rhombohedral In5P2As2Sb (No. 160) was studied in r2SCAN meta-GGA, where its lowest zone-centre optic mode frequency (negative when imaginary) equals 29.64 1/cm. BaSrIrGa (R3m) was studied in HSE06 hybrid DFT (remark: without LO-TO splitting), where its top zone-centre optical mode equals 200 1/cm. Within r2SCAN meta-GGA, Zn4InGaO7 (P63/mmc) is found to have a static k value of 10.2. hexagonal molybdenum ditelluride (uniaxially strained by +0.75% along [1-100]) was studied in optB86b-vdW, where its calculated bandgap equals 0.69 eV. Experiment gives unstrained MoTe2 (2H hexagonal, P63/mmc) a band gap of 0.83 eV. orthorhombic Ba2PbV6O18 (No. 21) was studied in HISS, where its incompressibility equals 57 GPa. hexagonal dinickel germanide (No. 194) (-0.5% (11-20) biaxial strain) was studied in PET-OMat-S (machine-learned potential) (remark: without LO-TO splitting), where its top zone-centre optical mode equals 293 1/cm. tetragonal CsLiTe (No. 129) was studied in r2SCAN meta-GGA (remark: doubtful), where its average electron effective mass equals 0.73 m_0. Within DFT (PBEsol), Ca2PtAu (Amm2) is found to have a calculated bandgap of 0.00 eV. orthorhombic SrGa2Se2Te2 (No. 66) was studied in DFT (PBEsol), where its enthalpy of formation equals -0.87 eV atom⁻¹. L12 CoPt3 was studied in r2SCAN+rVV10, where its atomic volume equals 14.3 Å3/atom. In experiments on CoPt3 (Pm-3m), the volume is 14.06 Å³/atom (diffraction). Within DFT-LDA, rhombohedral GeSb2Se4 (No. 166) (-2.25% strain along [0001], no Poisson relaxation) (remark: doubtful: the k-points may have missed a band edge, or a crossing of bands) is found to have a calculated minimum direct energy gap of 0.365 eV. Within DFT-LDA, orthorhombic Ti2TaSi6 (No. 21) is found to have a N(E) within ~0.2 eV of E_F of 0.304 states/eV per atom. Within r2SCAN meta-GGA, tetragonal Lu2RuAgC (No. 123) (at the lattice parameters of La2RuAgC) is found to have a c-axis resistivity–mean free path product of 10.49 10⁻¹⁶ Ω m². Within HSE06 hybrid DFT, CrFePd8Au2 (Fmmm) (remark: not the ground state) is found to have an enthalpy of formation of -0.21 eV atom⁻¹. Within MACE-MPA-0 (machine-learned potential), rhombohedral AgRhS2 (No. 166) (remark: without LO-TO splitting) is found to have a top zone-centre optical mode of 340 1/cm. Within DFT (PBEsol), triclinic LiAgAl2Se3Te (No. 1) is found to have an average electronic part of the relative permittivity of 6.564 and a long-wavelength refractive index n_∞ averaged over polarisation directions of 2.562. monoclinic MoTiSiGe3 (No. 5) (-1.5% (010) biaxial strain) was studied in PET-MAD-S 1.6 (machine-learned potential), where its total energy per atom referenced to zero strain equals 8.378 meV per atom and its direction-averaged in-plane stress σ_ip (positive for tension) equals -6.105 GPa. Within r2SCAN meta-GGA, rocksalt cadmium selenide (+2% (001) biaxial strain) (remark: without LO-TO splitting) is found to have a top zone-centre optical mode of 116 1/cm. In the lab, unstrained CdSe (wurtzite, P63mc) shows a zone-centre TO phonon of 20.5 meV, or 165 cm⁻¹ (4 K). Within DFT (PBEsol), tetragonal AlInO2 (No. 107) (uniaxially strained by +2% along [110]) is found to have an atomic volume of 15.2 Å3/atom. Within evGW0@r2SCAN, SrFe2S4 (I4/m) is found to have a calculated minimum direct energy gap of 3.708 eV. tetragonal Hf3ZrCN3 (No. 123) was studied in MACE-MPA-0 (machine-learned potential), where its elastic constant C44 equals 137.1 GPa, its Voigt-Reuss-Hill Poisson ratio ν_VRH equals 0.261, its polycrystalline longitudinal sound velocity equals 6.377 km s⁻¹, its polycrystalline transverse sound velocity equals 3.626 km s⁻¹ and its θ_D^el equals 524.7 K. Within SCAN, orthorhombic Sn3SiGe4 (No. 38) (+1% (100) biaxial strain) is found to have an atomic volume of 27.3 Å3/atom. Within r2SCAN meta-GGA, CuPt-ordered Ga2AsSb (No. 160) (-1.5% (0001) biaxial strain) is found to have a lattice strain perpendicular to the (0001) planes of 0.668 %. monoclinic NaFeS2 (No. 12) was studied in HSE06 hybrid DFT (remark: not the ground state; doubtful: it relaxed to a cell whose proportions differ from the given one's by over 8%), where its incompressibility equals 42 GPa.